Calculated properties

With EAM (force field), we obtain for TaWMo₂ in P2/m, #10 (remark: without LO-TO splitting) a maximum zone-center phonon frequency (no LO-TO splitting) of 255 1/cm. With PET-MAD-S 1.6 (machine-learned potential), we obtain for InAuAgSn in P3m1, #156 (remark: without LO-TO splitting) a maximum zone-center phonon frequency (no LO-TO splitting) of 170 1/cm. Calculations on ScOs2 in P63/mmc with PET-OMAD-S (machine-learned potential) (remark: without LO-TO splitting) yield a maximum zone-center phonon frequency (no LO-TO splitting) of 259 1/cm. With GGA-PBEsol, we obtain for α-Sn in Fd-3m (-1.5% biaxial strain in the (001) plane) (remark: without LO-TO splitting) a maximum zone-center phonon frequency (no LO-TO splitting) of 187 1/cm. When Sn (diamond cubic (alpha-Sn), Fd-3m) is measured, the highest zone-centre phonon is 198 cm⁻¹ (film, 300 K, Raman spectroscopy). With PET-OMAD-S (machine-learned potential), we obtain for TaRhCo2 in P4/mmm (remark: without LO-TO splitting) a maximum zone-center phonon frequency (no LO-TO splitting) of 253 1/cm. Calculations on PdTe2 in P-3m1 (+0.8% biaxial strain in the (0001) plane) with GGA-PBEsol (remark: without LO-TO splitting) yield a maximum zone-center phonon frequency (no LO-TO splitting) of 181 1/cm. With GGA-PBE, we obtain for rock-salt potassium fluoride (remark: without LO-TO splitting) a maximum zone-center phonon frequency (no LO-TO splitting) of 165 1/cm. As measured, KF (Fm-3m) has a highest zone-centre phonon of 185.8 cm⁻¹. With PET-MAD-S 1.6 (machine-learned potential), we obtain for rock-salt scandium arsenide (remark: without LO-TO splitting) a maximum zone-center phonon frequency (no LO-TO splitting) of 223 1/cm.